Simulation summary

Measurements on unstrained ZnO (hexagonal) find a band gap of 3.3 eV (4 K, direct). We ran PBE+D3(BJ) on ZnO (space group P42/mnm) (under +3% of biaxial strain in the (001) plane) and found that its calculated maximum gap around the Fermi energy is 0.890 eV and its calculated gap between the highest occupied and lowest unoccupied levels is 0.890 eV. When a two-dimensional structure of ordered HfSnSe₂.₅S₁.₅ is calculated with hybrid DFT (HSE06) (remark: doubtful: it includes the strain energy of another functional's geometry), the mixing enthalpy ΔH_mix with respect to HfSnSe₄ and HfSnS₄ in the same 2D structure is -2.132 meV per atom. Experimentally, LaCuO2 (R-3m) has a volume of 18.10 Å³/atom (diffraction). When delafossite LaCuO2 (space group R-3m) is calculated with DFT (LDA), the mean atomic volume is 17.5 Å³/atom. When a two-dimensional structure of alpha-TiCl₃ (space group R-3, #148) (layer count 2) is calculated with DFT (LDA), the average DOS within approximately ±0.2 eV of the Fermi level is 0.681 states/eV per atom, the near-E_F spin polarization is 95.44 % and the largest on-site spin moment is 0.784 Bohr magnetons. We ran PBE+D3(BJ) on ordered Sb₂Se₁.₅Te₁.₅ (space group P2/m, #10) and found that its Voigt–Reuss–Hill shear modulus is 24.89 GPa, its Young's modulus E in the Hill approximation is 61.57 GPa, its Poisson's ratio from the Hill-averaged bulk and shear moduli is 0.237, its speed of sound (longitudinal, polycrystalline) is 3.367 km/s, its transverse acoustic velocity v_T in polycrystalline form is 1.977 km/s and its θ_D from elastic constants is 212.7 K. We ran WC on a (110)-oriented slab of intermetallic PdNi (roughly 9 Å in thickness, corresponding to a {100} face of the cubic parent) and found that its average DOS within approximately ±0.2 eV of the Fermi level is 1.650 states/eV per atom, its near-E_F spin polarization is -69.56 % and its largest on-site spin moment is 0.857 Bohr magnetons. We ran DFT (r2SCAN) on a two-dimensional structure of In₂SbI (remark: doubtful) and found that its IP is 4.77 eV. When SiGeCO2 (space group C2221) is calculated with PBE+D3(BJ), the mean atomic volume is 11.4 Å³/atom. We ran DFT (r2SCAN) on I substituting for Te (I_{Te}) (next to 1 Cd and 3 Zn) in ordered Cd₀.₅Zn₀.₅Te (space group R3m, #160) (x_I = 25%) and found that its lattice parameter a is 4.614 Å, its lattice parameter c is 44.40 Å, its average distance from the dopant site to its 4 nearest neighbors is 2.888 Å and its volume change per atom is 7.120 %. We ran LAK on the (0001) face of silver gold sulfide Ag₃AuS₂ (space group R32, #155) (film thickness 8.2 Å) and found that its IP is 6.19 eV. When a neutral Cu vacancy (V_{Cu}) in intermetallic Pt₂CuAl₆ (space group P-3m1, #164) (36-atom supercell, referenced to the pure elements) is calculated with PET-OMAD-S (machine-learned potential), the formation energy is 1.48 eV. When the (11-20) face of ordered CdBeS₁.₅Te₀.₅ (space group P3m1, #156) (film thickness 3.9 Å) is calculated with DFT-PBE, the average nearest-neighbor distance ⟨d_NN⟩ is 2.230 Å, the slab thickness between the outermost nuclei is 3.466 Å and the shortest interatomic distance is 2.014 Å. When the gadolinium scandium indium oxide GdSc₄In₃O₁₂ (space group P3m1, #156) is calculated with DFT-PBE, the formation energy from the elements is -2.62 eV per atom. We ran DFT (LDA) on Cr substituting for Nb (Cr_{Nb}) in ordered Ta₀.₅Nb₀.₅C (space group R-3m, #166) (1/7 substitution) and found that its substitution energy E_sub is 2.04 eV. When the (010) face of Nb₂V₂CN₃ (space group Cm, #8) (film thickness 7.6 Å) is calculated with DFT-PBE, the surface formation energy is 2.24 J m⁻². When O substituting for C (next to 2 Hf and 4 Zr) in HfZrC2 (space group P4/mmm) (25% O) is calculated with DFT (r2SCAN), the average DOS within approximately ±0.4 eV of the Fermi level is 0.211 states/eV per atom. When the (100) face of intermetallic SrPdCdGa₂ (space group P4/nmm, #129) (film thickness 4.4 Å) is calculated with DFT-PBEsol, the surface formation energy is 0.91 J m⁻². We ran r2SCAN+D3(BJ) on a two-dimensional structure of indium gallium selenide In₂GaSe₃ (space group P1, #1) (layer count 2) and found that its energy of cleavage is 0.26 J m⁻². We ran rigid-ion Morse (force field) on the (0001) face of hexagonal GeO₂ (film thickness 9.5 Å) and found that its surface formation energy is 1.22 J m⁻². Measurements on bulk HgS (trigonal) find a band gap of 2.0 eV (approximate value). We ran rSCAN on the (11-20) face of wurtzite HgS (film thickness 10.4 Å) (remark: doubtful: the cells may differ in a second way, such as a distortion that only some of them made, so their differences needn't come from the stated change) and found that its calculated band gap E_g is 1.39 eV. We ran DFT-PBEsol on a neutral Al vacancy (V_{Al}) (site 2 of 3) in lutetium aluminum oxide LuAl₃O₆ (space group R3, #146) (40-atom supercell) and found that its net spin magnetic moment per cell is 3.001 Bohr magnetons and its largest on-site spin moment is 0.354 Bohr magnetons. When Sc2Ge2Sb2Te3Se5 (space group Pm) is calculated with rev-vdW-DF2, the mean atomic volume is 26.8 Å³/atom. We ran DFT-PBE on the (001) surface of rock-salt TlBr (space group Fm-3m) (16.9 Å film) and found that its average nearest-neighbor distance ⟨d_NN⟩ is 3.279 Å, its slab thickness between the outermost nuclei is 13.40 Å and its shortest interatomic distance is 3.246 Å. We ran RPBE on ordered Sc₀.₈Al₀.₂N (space group Immm, #71) (remark: doubtful: the gap is so narrow that the bands may be inverted) and found that its direction-averaged hole mass m_h (harmonic mean) is 0.372 m_e. When the (001) face of potassium fluoride KF (space group Fm-3m, #225) (film thickness 13.6 Å) is calculated with SevenNet-l3i5+D3(BJ) (machine-learned potential), the surface formation energy is 0.34 J m⁻². When vanadium substituting for Zr in zirconium tantalum carbide ZrTa₂C₃ (space group P-3m1, #164) (1/4 substitution) is calculated with r2SCAN+rVV10, the average DOS within approximately ±0.4 eV of the Fermi level is 0.330 states/eV per atom. We ran AM05 on ordered CdS₀.₇₅Te₀.₂₅ (space group R-3m, #166) (remark: doubtful: it includes the strain energy of another functional's geometry) and found that its formation energy from the elements is -0.43 eV per atom. We ran DFT (r2SCAN) on In substituting for Sn (In_{Sn}) (next to 1 Ge and 3 Si) in ordered Sn₀.₂₅Ge₀.₆₂₅Si₀.₁₂₅ (space group P3m1, #156) (x_In = 12.5%) and found that its lattice parameter a is 4.142 Å, its lattice parameter c is 13.67 Å, its average distance from the dopant site to its 4 nearest neighbors is 2.570 Å and its volume change per atom is -0.125 %. In experiments on Ag (Fm-3m), the mean surface energy is 1.13 J/m². When the (0001) face of Ag (space group R-3m, #166) (film thickness 7.0 Å) is calculated with PBE+D3 (remark: doubtful: it includes the strain energy of another functional's geometry), the surface formation energy is 1.37 J m⁻². When TiS3 (P21/m) is measured, the volume is 18.12 Å³/atom (293 K, diffraction). We ran GFN1-xTB (tight binding) on the titanium sulfide TiS₃ (space group P2₁/m, #11) (remark: doubtful) and found that its mean atomic volume is 16.2 Å³/atom. When the (100) face of titanium nickel silicide TiNiSi₂ (space group Pmn2₁, #31) (film thickness 3.8 Å) is calculated with PET-OMat-S (machine-learned potential), the surface formation energy is 1.43 J m⁻². We ran hybrid DFT (HSE06) on CuGaW2O8 (space group P2) and found that its calculated maximum gap around the Fermi energy is 1.471 eV and its calculated gap between the highest occupied and lowest unoccupied levels is 1.471 eV.